{"formula": "Ti₉S₁₀", "sg": "P6̄m2", "xc": "PBE", "formation enthalpy [eV atom⁻¹]": -1.4}
{"formula": "ThCu₂P₂", "sg": "Pnma", "xc": "r2SCAN", "formation enthalpy [eV atom⁻¹]": -0.9}
{"formula": "LiTiP₂S₆", "sg": "P312", "xc": "r2SCAN+rVV10", "formation enthalpy [eV atom⁻¹]": -0.8}
{"formula": "PdGeF₈", "sg": "C2/c", "xc": "r2SCAN", "formation enthalpy [eV atom⁻¹]": -1.9}
{"formula": "TiNbN₃", "sg": "Cmcm", "xc": "r2SCAN", "formation enthalpy [eV atom⁻¹]": -1.3}
{"formula": "CsLi2In2Sn2", "sg": "R-3m", "xc": "r2SCAN", "formation enthalpy [eV atom⁻¹]": -0.4}
{"formula": "VRuP", "sg": "P6̄2m", "xc": "r2SCAN", "formation enthalpy [eV atom⁻¹]": -0.8}
{"formula": "ZrI2Cl2", "sg": "Cmmm", "xc": "PBE", "formation enthalpy [eV atom⁻¹]": -1.3}
{"formula": "LiCuMgS₂", "sg": "P3̄m1", "xc": "r2SCANh", "formation enthalpy [eV atom⁻¹]": -1.2}
{"formula": "Th₃Au₄", "sg": "R3̄", "xc": "r2SCAN", "formation enthalpy [eV atom⁻¹]": -0.7}
{"formula": "Rb₃P₇", "sg": "P4₁", "xc": "HSE06", "formation enthalpy [eV atom⁻¹]": -0.5}
{"formula": "LiGaTe2", "sg": "Pna21", "xc": "r2SCAN+rVV10", "formation enthalpy [eV atom⁻¹]": -0.7}
{"formula": "CaYFeH₅", "sg": "Imm2", "xc": "r2SCAN", "formation enthalpy [eV atom⁻¹]": -0.5}
{"formula": "Mg2RhH6", "sg": "Fm-3m", "xc": "r2SCAN", "formation enthalpy [eV atom⁻¹]": -0.3}
{"formula": "L10 MnPd", "sg": "P4/mmm", "xc": "r2SCAN", "formation enthalpy [eV atom⁻¹]": -0.5}
{"formula": "RbTiTe2", "sg": "R3m", "xc": "r2SCAN+rVV10", "formation enthalpy [eV atom⁻¹]": -1.0}
{"formula": "BaGa₂GeSe₆", "sg": "P1", "xc": "HSEsol", "formation enthalpy [eV atom⁻¹]": -1.0}
{"formula": "KLaGeSe₄", "sg": "P2₁", "xc": "PBE", "formation enthalpy [eV atom⁻¹]": -1.2}
{"formula": "GdCuSi", "sg": "P63/mmc", "xc": "r2SCAN", "formation enthalpy [eV atom⁻¹]": -0.7}
{"formula": "Ba2VO4", "sg": "I4/mmm", "xc": "HSE06", "formation enthalpy [eV atom⁻¹]": -2.8}
{"formula": "ScB₃C₃", "sg": "Pm3̄n", "xc": "PBE", "formation enthalpy [eV atom⁻¹]": 0.1}
{"formula": "Na2ZrS3", "sg": "Imm2", "xc": "rev-vdW-DF2", "formation enthalpy [eV atom⁻¹]": -1.5}
{"formula": "BaCu₃S₃", "sg": "Pm3̄n", "xc": "r2SCAN", "formation enthalpy [eV atom⁻¹]": -0.9}
{"formula": "Mg2Si", "sg": "I4/mcm", "xc": "PBE", "formation enthalpy [eV atom⁻¹]": 0.0, "measured": "Mg2Si (Fm-3m): formation enthalpy = -67 kJ/mol"}